First-principles data

rock salt LaN by optB88-vdW => volume 19 Å³ per atom [experimental value: volume 18.50 Å³/atom (diffraction)]
orthorhombic GaNdO₃ by optB88-vdW => volume 12 Å³ per atom [experimental value: volume 11.44 Å³/atom (diffraction)]
D022 VAl3 in I4/mmm by DFT-r2SCAN => volume 14 Å³ per atom
alpha-MoMnO₄ by optB88-vdW => volume 14 Å³ per atom [experimental value: volume 14.23 Å³/atom (diffraction)]
CsCl-type PdLu by PET-MAD (a learned potential that was trained on r2SCAN), at its own relaxed structure and not DFT's => volume 20 Å³ per atom [experimental value: volume 20.04 Å³/atom (diffraction)]
Ta₂K₃AsS₁₁ in #9 by HSEsol => volume 25 Å³ per atom [experimental value: volume 24.22 Å³/atom (100 K, diffraction)]
olivine-type Al₂BeO₄ by r2SCAN+D3 => volume 8 Å³ per atom [experimental value: volume 8.16 Å³/atom (diffraction)]
PbSiO₃ in #13 by PET-MAD (a learned potential that was trained on r2SCAN), at its own relaxed structure and not DFT's => volume 15 Å³ per atom [experimental value: volume 14.93 Å³/atom (diffraction)]
Si by optB88-vdW => volume 20 Å³ per atom [experimental value: volume 20.02 Å³/atom (diffraction)]
tetragonal TlInTe2 in I4/mcm by r2SCAN+D3 => volume 33 Å³ per atom [experimental value: volume 32.38 Å³/atom (diffraction)]
Sc₅Si₃ in #193 by DFT-r2SCAN => volume 20 Å³ per atom
cerussite (PbCO3) in Pnma by LAK => volume 14 Å³ per atom [experimental value: volume 13.54 Å³/atom (diffraction)]
ferroelectric Sn₂P₂S₆ by BEEF-vdW => volume 26 Å³ per atom [experimental value: volume 22.86 Å³/atom (diffraction)]
Pb₂VO₈Se₂Cl in #4 by BEEF-vdW => volume 17 Å³ per atom [experimental value: volume 15.75 Å³/atom (293 K, diffraction)]
pyrite-type MnTe₂ by SCAN => volume 27 Å³ per atom [experimental value: volume 27.89 Å³/atom (diffraction)]
Ni₅Pr in #191 by vdW-DF3-opt2 => volume 14 Å³ per atom [experimental value: volume 14.17 Å³/atom (diffraction)]